Calculated properties

At the PET-OMat-S (machine-learned potential) level, Sc2Ni4AlSi3 (space group P-4m2) shows an average volume per atom of 14 A^3/atom.
At the PBEsol level, Ti3IrPdIn3 (space group P-6) shows an average volume per atom of 18 A^3/atom.
At the PET-OMat-S (machine-learned potential) level, Pb3CdSe4 (space group P4/mmm) (P4mm order) shows an average volume per atom of 29 A^3/atom.
Experimentally, Li3VO4 (Pmn21) has a volume of 10.65 Å³/atom (diffraction). According to HSE06, lithium orthovanadate (Li3VO4) (space group P2/c) has an average volume per atom of 8 A^3/atom.